First-principles data

We ran LC-ωPBE on PdCaF6 (No. 225) (+3% isotropic strain within the (111) plane) and found that its calculated minimum vertical band gap is 10.15 eV.

When Hf2N2Se (No. 71) is calculated with PET-OMat-S (machine-learned potential), the volume per atom is 17.7 Å³/atom.

When CuLa3Ge3 (No. 44) (-1% isotropic strain within the (001) plane) is calculated with BLYP, the average DOS within approximately ±0.2 eV of the Fermi level is 0.801 states/eV per atom.

When AlCa3N (No. 221) is calculated with hybrid DFT (HSE06), the formation energy is -0.45 eV/atom.

When V2Ti (No. 65) is calculated with DFT (r2SCAN), the volumetric mass density is 5.696 g cm⁻³, the average distance from each atom to its closest neighbor is 2.561 angstrom, the cell parameter a is 4.343 angstrom, the lattice parameter b is 13.14 angstrom, the c-axis lattice parameter is 3.060 angstrom and the average distance from the V site to its first coordination shell is 2.691 angstrom.

When Hg4BeSe5 (No. 82) (-2% isotropic strain within the (001) plane) is calculated with hybrid DFT (HSE06), the calculated E_g is 0.57 eV.

When CaSrNCl (No. 186) is calculated with DFT-PBEsol, the lowest zone-centre optic mode frequency (negative when imaginary) is 49.60 cm-1, the one-third of the trace of the high-frequency dielectric tensor is 4.780, the direction-averaged n(0) is 2.186 and the birefringence (n_e − n_o) is -0.102.

We ran r2SCAN+D3(BJ) on Pt2TaS5Te (No. 8) (remark: doubtful: two programs disagree under rVV10) and found that its cell parameter a is 13.23 angstrom.

We ran SevenNet-0 (machine-learned potential) on BaZnTiSe4 (P4/nbm) and found that its lowest zone-centre optic mode frequency (negative when imaginary) is 29.01 cm-1.

We ran DFT-PBEsol on SnGeSi6 (P-42m) and found that its second-order elastic constant C44 is 61.20 GPa, its ν_VRH is 0.241, its Vickers hardness (empirical model) is 7.650 GPa, its polycrystalline P-wave velocity is 6.600 km/s, its transverse elastic wave velocity in the polycrystal is 3.856 km/s and its θ_D from elastic constants is 454.9 K.

We ran hybrid DFT (HSE06) on BiHgBaH (No. 129) and found that its volume per atom is 26.1 Å³/atom.

We ran vdW-DF-cx on PtPdCa2H8 (No. 12) and found that its formation energy is -0.49 eV/atom.

When MgZn3S2Te2 (R3m) is calculated with DFT (LDA), the θ_D from elastic constants is 210.2 K.

When chalcopyrite SnZnSb2 (+0.75% isotropic strain within the (110) plane) is calculated with SevenNet-0+D3(BJ) (machine-learned potential), the volume per atom is 31.4 Å³/atom.

When Cd3ZnMg2Se3Te3 (No. 8) is calculated with DFT (LDA), the electron band mass is 0.08 m_0.

When TaGe (No. 109) (constrained to the TaP lattice) is calculated with HISS, the average DOS within approximately ±0.2 eV of the Fermi level is 0.579 states/eV per atom and the Fermi velocity averaged over the Fermi surface is 3.118 10⁵ m/s.

When Ga2In2Sc4SrBa (No. 38) is calculated with DFT (r2SCAN), the volumetric mass density is 4.559 g cm⁻³, the average distance from each atom to its closest neighbor is 2.982 angstrom, the cell parameter a is 6.611 angstrom, the lattice parameter b is 6.618 angstrom, the c-axis lattice parameter is 12.88 angstrom and the ⟨d⟩ from the Sc site to its 8 NNs is 3.134 angstrom.

We ran hybrid DFT (HSE06) on L10 PtCo (No. 123) (uniaxial strain ε = +1% along [001]) and found that its total magnetic moment per atom is 1.27 Bohr magnetons per atom. Experiment gives unstrained PtCo (P4/mmm) a net moment of 1.2 μB/atom.

When CdZn2HgSSe3 (No. 8) is calculated with GLLB-SC, the calculated E_g is 1.04 eV.

We ran DFT-PBEsol on Pb8SSe3Te4 (No. 166) and found that its lowest zone-centre optic mode frequency (negative when imaginary) is 22.69 cm-1, its κ_l,avg (300 K) is 1.166 W/mK, its κ_ph(300 K) perpendicular to the c axis is 1.096 W/mK, its κ_L,c(300 K) is 1.306 W/mK and its average lattice thermal conductivity of the isotopically pure crystal at 300 K is 1.169 W/mK.

We ran PET-MAD-S 1.6 (machine-learned potential) on Ga3AgBa (No. 119) (constrained to the BaMgGa3 lattice) and found that its lowest zone-centre optic mode frequency (negative when imaginary) is 55.02 cm-1.

When ordered Cd0.5Hg0.5Te (No. 115) is calculated with LDA (VWN), the calculated E_g is 0.00 eV.

We ran hybrid DFT (HSE06) on Sn2Ge5Si (P3m1) (remark: without LO-TO splitting) and found that its ω_max(Γ) is 387 cm-1.

When SnS (No. 186) is calculated with rVV10, the calculated minimum vertical band gap is 0.285 eV. In experiments on SnS (alpha-SnS, orthorhombic Pnma), the smallest direct gap is 1.39 eV (single crystal, 27 K, spectroscopic ellipsometry).

When ZnSr2O2Br2 (No. 12) is calculated with DFT (r2SCAN), the volumetric mass density is 4.669 g cm⁻³, the average distance from each atom to its closest neighbor is 2.365 angstrom, the cell parameter a is 11.49 angstrom, the lattice parameter b is 4.016 angstrom, the c-axis lattice parameter is 7.863 angstrom and the conventional unit cell angle β is 122.1 degrees.

We ran DFT (r2SCAN) on ordered Ga0.4Al0.6Sb (No. 44) and found that its formation energy is -0.24 eV/atom.

When InAlSc2YN5 (No. 8) is calculated with r2SCAN+D3(BJ) (remark: doubtful: it includes the strain energy of another functional's geometry), the mixing enthalpy with respect to Cm YSc2In2N5 and Cm YSc2Al2N5 is 19.84 meV/atom.

We ran evGW0@r2SCAN on Ga3CuAs2Te2 (No. 115) (-0.5% isotropic strain within the (110) plane) and found that its calculated E_g is 0.76 eV.

We ran PET-OMAD-S (machine-learned potential) on Al2InP2As (No. 8) and found that its θ_D from elastic constants is 358.6 K.

When LaScPt2Zn (I-4m2) is calculated with DFT (LDA), the average DOS within approximately ±0.2 eV of the Fermi level is 0.729 states/eV per atom.

When L12 Rh3Ta (+2.4% uniaxial deformation along [001], cell otherwise fixed) is calculated with DFT (r2SCAN), the lowest zone-centre optic mode frequency (negative when imaginary) is 108.2 cm-1.

We ran DFT-PBEsol on PtNi5 (P4/mmm) (on the lattice of CoNi5) (remark: without LO-TO splitting) and found that its ω_max(Γ) is 338 cm-1.